First-principles data

| Crystal | Space group | System | Functional | Remark | Result | observed |
|---|---|---|---|---|---|---|
| C49 HfSi2 | Cmcm | - | DFT-PBEsol | - | density of states within about 0.2 eV of the Fermi level 0.250 states/eV per atom | - |
| zinc-blende BAs | - | -1.6% (001) biaxial strain | DFT-PBEsol | without LO-TO splitting | top optical phonon 711 cm⁻¹ | unstrained BAs (zinc blende, F-43m): highest zone-centre phonon 697.7 cm⁻¹ (single crystal, Raman spectroscopy) |
| Mn2Ni3Sb | P-3m1 | - | DFT-PBE | - | largest spin moment on one atom 3.630 μB | - |
| beta-SiBr₄ | - | [001] axis strained uniaxially by +1.5% | r2SCAN+D3(BJ) | - | longest distance from Si to its first shell of neighbours 2.196 Å | - |
| pyrochlore Hf₂La₂O₇ | Fd3̄m, cubic | - | DFT-PBE | - | volume 14.4 Å³ per atom | - |
| SnSi₃O₈ | P3m1, trigonal | - | DFT-PBEsol | - | lattice constant a 5.440 Å; lattice constant c 9.150 Å; density 2.344 g/cm³; mean distance to the nearest neighbour 1.634 Å | - |
| HfSSe | P3m1, trigonal | +1.5% (0001) biaxial strain | PBE+D3(BJ) | without LO-TO splitting | top optical phonon 295 cm⁻¹ | - |
| PbTiSe₂Te₂ | - | 2D slab | MS2 | doubtful: it includes the strain energy of another functional's geometry | energy of formation -0.47 eV per atom | - |
| SnPtSe4 | - | sheet | DFT (LDA) | - | electron affinity 4.82 eV | - |
| H₄FeO₂Cl₂ | C2/m, monoclinic | - | rSCAN | doubtful: it relaxed to a cell whose proportions differ from the given one's by over 8% | largest spin moment on one atom 3.641 μB | - |
| In₄CuNi | I422, tetragonal | - | DFT-PBEsol | doubtful: the k-mesh, or the interpolation on it, may be too coarse | density of states within about 0.2 eV of the Fermi level 0.440 states/eV per atom | - |
| Al₂AsSb | R3m, rhombohedral | [112̄0] axis strained uniaxially by -1% | DFT (r2SCAN) | - | energy relative to the unstrained cell 0.821 meV/atom; uniaxial stress, positive in tension -1.002 GPa | - |
| spinel Al₂CdO₄ | - | [001] axis strained uniaxially by +0.8% | DFT (LDA) | doubtful | hole mass (harmonic mean over directions) 0.719 m_e | - |
| Al₆Pt₃Ni | P3m1, trigonal | - | PET-OMat-S (machine-learned potential) | - | bulk modulus 145 GPa | - |
| TiPt2NiSi4 | Pm | - | DFT-PBE | - | shortest distance from Pt to its first shell of neighbours 2.426 Å; longest distance from Pt to its first shell of neighbours 2.970 Å | - |
| ScN | Fm-3m | on the lattice of InN | rev-vdW-DF2 | - | Poisson's ratio (Hill average) 0.135; longitudinal speed of sound in a polycrystal 8.086 km/s; transverse speed of sound in a polycrystal 5.254 km/s; elastic Debye temperature 727.8 K | unstrained ScN (Fm-3m): Debye temperature 721 K |
| tetragonal ZrO₂ | - | [110] axis strained uniaxially by +1.5% | DFT (LDA) | - | calculated smallest direct gap 3.901 eV | ZrO2 (tetragonal, P42/nmc): smallest direct gap 5.87 eV (film, nanostructure, 5 nm layers in Al2O3 nanolaminate, Al2O3 absorption subtracted, optical transmission and reflection) |
| Ni₂AuSbO₄ | P2/m, monoclinic | - | RPBE | - | density of states within about 0.2 eV of the Fermi level 0.560 states/eV per atom | - |
| GeSiN₂O | P2₁, monoclinic | +1.5% (100) biaxial strain, out-of-plane dimension fixed | GW (G₀W₀@PBEsol) | - | calculated smallest direct gap 5.427 eV | - |
| AlInPAs | R3m, rhombohedral | - | DFT-PBEsol | - | lattice constant a 4.087 Å; lattice constant c 19.96 Å; density 4.273 g/cm³; mean distance to the nearest neighbour 2.430 Å | - |
| CdZnSn2Sb4 | Fmm2 | - | DFT-PBE | - | density 5.453 g/cm³; mean distance to the nearest neighbour 2.742 Å | - |
| ZrSiCSn | P3m1, trigonal | - | MACE-MPA-0 (machine-learned potential) | - | volume 17.2 Å³ per atom | - |
| RhCoBO₄ | Pnma, orthorhombic | - | PBE+U | - | calculated gap between filled and empty bands at the mesh's k-points, which can be wider than the band gap (0 if under 0.1 eV) 1.42 eV | - |
| cubic HfO2 | Fm-3m | - | DFT-PBEsol | - | energy of formation -3.58 eV per atom | HfO2 (phase not stated): formation enthalpy -266 kcal/mol (298 K) |